{"formula": "cubic perovskite PbCsI₃", "case": "at 4 GPa", "xc": "DFT (LDA)", "computed direct band gap [eV]": 0.415}
{"formula": "ZnMg₂O₃", "sg": "P6̄m2", "case": "+1.2% uniaxial strain along [1-100]", "xc": "DFT-PBE", "computed direct band gap [eV]": 2.298}
{"formula": "SnWO5", "sg": "Cm", "case": "at 5 GPa", "xc": "DFT-r2SCAN", "lattice parameter along the a axis [angstrom]": 12.34, "unit-cell edge length b [angstrom]": 7.092, "lattice parameter c [angstrom]": 7.090, "calculated density [g cm⁻³]": 7.382, "mean NN distance [angstrom]": 1.917, "shortest W–X distance (X in the first shell) [angstrom]": 1.807}
{"formula": "zinc-blende InP", "case": "+2% biaxial strain in the (001) plane, other dimensions held", "xc": "Vashishta (force field)", "E_strained − E_unstrained [meV per atom]": 9.461, "average of the two in-plane principal stresses (tension taken as positive) [GPa]": 2.851}
{"formula": "rock-salt ZnO", "sg": "Fm3̄m", "case": "+2% biaxial strain in the (111) plane, other dimensions held", "xc": "DFT-PBE", "lowest zone-center optical phonon frequency (negative if imaginary) [cm-1]": 165.4, "average high-frequency dielectric constant": 5.804, "experiment": "unstrained ZnO (wurtzite, P63mc): electronic permittivity = 3.7 (298 K)"}
{"formula": "Al₂InN₃", "sg": "Cm", "case": "+0.8% biaxial strain in the (100) plane", "xc": "DFT-PBE", "cell volume per atom [Å³ per atom]": 12.4}
{"formula": "HfSnO₄", "sg": "Cmmm", "xc": "CHGNet 0.3.0 (machine-learned potential)", "B0 [GPa]": 172}
{"formula": "CdS", "sg": "P6₃mc", "case": "on the lattice of CdSe", "xc": "HSE06@PBE", "computed direct band gap [eV]": 1.612, "experiment": "unstrained CdS (wurtzite, P63mc): band gap = 2.42 eV (at Γ)"}
{"formula": "In₃Ni", "sg": "Immm", "xc": "DFT-PBEsol", "lattice parameter along the a axis [angstrom]": 2.984, "unit-cell edge length b [angstrom]": 4.335, "lattice parameter c [angstrom]": 12.69, "calculated density [g cm⁻³]": 8.155, "mean NN distance [angstrom]": 2.688, "minimum nearest-neighbour distance for Ni [angstrom]": 2.632}
{"formula": "Mg2AsI", "sg": "R3m", "xc": "DFT-PBEsol", "Hill shear modulus [GPa]": 9.26, "Young's modulus (Voigt–Reuss–Hill average) [GPa]": 24.63, "C11 [GPa]": 56.72, "C12 [GPa]": 31.64, "C13 [GPa]": 9.60}
{"formula": "MnBr2", "sg": "C2/m", "case": "+1.6% biaxial strain in the (001) plane", "xc": "rVV10", "magnetization M [Bohr magnetons per atom]": 0.00}
{"formula": "HgCdBr₄", "sg": "P4̄m2", "case": "+1.5% biaxial strain in the (001) plane", "xc": "GW (G₀W₀@PBE)", "computed electronic band gap [eV]": 3.10}
{"formula": "TiZrBa₂O₆", "sg": "P4mm", "case": "-1.2% biaxial strain in the (001) plane", "xc": "DFT-PBE", "cell volume per atom [Å³ per atom]": 14.1}
{"formula": "In₂SeS", "case": "atomically thin sheet", "xc": "DFT-PBEsol", "remark": "without LO-TO splitting", "highest optical phonon frequency at Γ [cm-1]": 276}
{"formula": "Sn₂VS₆", "sg": "P3̄m1", "case": "-3% uniaxial strain along [11-20]", "xc": "DFT (LDA)", "near-Fermi-level density of states (DOS, window half-width ≈ 0.2 eV) [states/eV per atom]": 0.253, "electron spin polarization in an energy window around EF [%]": 85.75, "highest spin magnetic moment among all atomic sites [μ_B]": 1.330}
{"formula": "Hf₂LaNaO₆", "sg": "Amm2", "xc": "SevenNet-0 (machine-learned potential)", "remark": "without LO-TO splitting", "highest optical phonon frequency at Γ [cm-1]": 761}
{"formula": "Sr2AlBiO6", "sg": "Fm-3m", "case": "at 6 GPa", "xc": "DFT-r2SCAN", "remark": "doubtful", "hole effective mass (harmonic mean over directions) [m0]": 0.953}
{"formula": "TaBiSn₂O₆", "sg": "R3̄", "xc": "DFT-PBEsol", "cell volume per atom [Å³ per atom]": 14.8}
{"formula": "InAlP2", "sg": "P-4m2", "case": "-1% biaxial strain in the (001) plane", "xc": "PBE+D3", "computed direct band gap [eV]": 1.825, "experiment": "Al0.5In0.5P (alloy, F-43m): smallest direct gap = 2.61 eV (film, 6e+17 carriers per cm³, p-type cladding layer in laser structure, photoreflectance)"}
{"formula": "AuSbBiCl", "sg": "P3m1", "xc": "PBE+D3(BJ)", "remark": "doubtful", "near-Fermi-level density of states (DOS, window half-width ≈ 0.2 eV) [states/eV per atom]": 0.342}
{"formula": "rock-salt PbSe", "sg": "Fm3̄m", "case": "+1.6% uniaxial strain along [110]", "xc": "GW (G₀W₀@PBE)", "computed electronic band gap [eV]": 0.34, "experiment": "unstrained PbSe (Fm-3m): band gap = 0.26 eV (295 K, optical absorption edge)"}
{"formula": "NiIrMn₂", "sg": "C2/m", "xc": "r2SCAN+rVV10", "magnetization M [Bohr magnetons per atom]": 0.00}
{"formula": "GeSi₃", "sg": "P3m1", "xc": "DFT-PBE", "remark": "without LO-TO splitting", "highest optical phonon frequency at Γ [cm-1]": 481, "experiment": "Si0.75Ge0.25 (diamond-type random alloy, Fd-3m): highest zone-centre phonon = 502 cm⁻¹ (film, 300 K, Raman scattering)"}
{"formula": "wurtzite BN", "case": "+1.6% biaxial strain in the (11-20) plane, other dimensions held", "xc": "DFT-PBEsol", "hole effective mass (harmonic mean over directions) [m0]": 0.685, "E_strained − E_unstrained [meV per atom]": 9.304, "average of the two in-plane principal stresses (tension taken as positive) [GPa]": 15.85}